Compound, Symmetry, System, Method, Volume per atom [Å³/atom], experimental value
B2 PtAl, Pm-3m, -0.75% biaxial strain in the (001) plane, LDA, 14.0, -
Hf2N2O, P2, -, PBEsol, 12.2, -
LiAg3Ir2O6, #12, -3% uniaxial strain along [010], MACE-MPA-0 (machine-learned potential), 12.9, "unstrained LiAg3Ir2O6 (C2/m): volume 12.60 Å³/atom (298 K, diffraction)"
Zn4HfGeSi2N8, #1, -, PBE, 11.6, -
BaSb2O6, P-31m, +1.2% biaxial strain in the (0001) plane, r2SCAN, 16.0, "unstrained BaSb2O6 (P-31m): volume 15.59 Å³/atom (294 K, diffraction)"
ZrNbF6, #225, +3% biaxial strain in the (001) plane, PBEsol, 18.5, -
LiInO2, R-3m, -0.75% uniaxial strain along [0001], PBE+D3(BJ), 11.0, -
InBN2, #146, -, PBE+D3(BJ), 12.4, -